Calculated properties

formula	space group	system	functional	remark	mean atomic volume [Å³ per atom]	expt.
GeSi8C3	Cm, no. 8	+1% uniaxial strain along [001]	GFN1-xTB (tight binding)	-	17.3	-
SrCd3F8	Pm-3m, no. 221	at 8 GPa	GGA-PBEsol	-	12.9	-
Cu3V2Sb4	P6_3/mmc, no. 194	-	RPBE	-	19.7	-
Li2InGaO4	P2/m	-	GGA-PBE	-	10.4	-
indium metal	Pm-3m, no. 221	-	MS2	-	27.0	In (I4/mmm): volume = 25.49 Å³/atom (diffraction)
ordered CuGa0.5Al0.5Te2	I-4, no. 82	+1.2% uniaxial strain along [100]	MACE-MPA-0+D3(BJ) (machine-learned potential)	-	27.2	-
AuGaCl4	C2/m	at 3 GPa	PBE+D3(BJ)	-	21.6	-
Li2MnCoP2	P-4m2, no. 115	-0.5% biaxial strain in the (001) plane	r2SCAN+rVV10	-	13.1	-
NaAgO	Pnma	at 8 GPa	GGA-PBE	-	13.3	NaAgO (I-4m2) at ambient pressure: volume = 17.37 Å³/atom (diffraction)
Y2RuAlO6	Fm-3m, no. 225	-	GGA-PBE	-	11.1	-
Fe7Pt8Pd	Cmmm, no. 65	-	EAM (force field)	-	13.1	-
CoNiSi4	R-3m	-1.5% uniaxial strain along [0001]	DFT-LDA	-	12.2	-
HfZr2N3	P-3m1, no. 164	+0.75% uniaxial strain along [0001]	GGA-PBE	-	12.0	-
sodium lanthanum titanate	P4/mmm, no. 123	-	GGA-PBEsol	-	11.6	-
TiBiFe2O6	R3, no. 146	-	GGA-PBEsol	-	11.3	-
CuAu-type silver indium disulfide	-	-	GGA-PBE	doubtful: it relaxed to a cell whose proportions differ from the given one's by over 8%	25.2	AgInS2 (R-3m): volume = 19.76 Å³/atom (diffraction)
hexagonal yttrium monoaluminate	P6_3/mmc, no. 194	-	GGA-PBEsol	-	11.7	volume = 12.34 Å³/atom (diffraction)
ordered Co2Hf0.5Zr0.5Si2	C2/m, no. 12	+1% uniaxial strain along [100]	GGA-PBE	-	13.5	-
W4Mo3	Fmm2, no. 42	-1% biaxial strain in the (001) plane	GGA-PBEsol	-	15.4	-
Sn3SeTe2	I4/mmm, no. 139	-	GGA-PBE	-	31.6	-
GaSc3O6	R3, no. 146	+2% biaxial strain in the (0001) plane	GGA-PBEsol	-	11.3	-
HfNbN2	P2/m	-	r²SCAN	-	11.1	-
WReSe4	P-6m2, no. 187	-	PBE+D3(BJ)	-	19.6	-
ordered Mg0.5Zn0.5S0.75Se0.25	P1, no. 1	P1 order with 50% unlike pairs	r²SCAN	-	21.8	-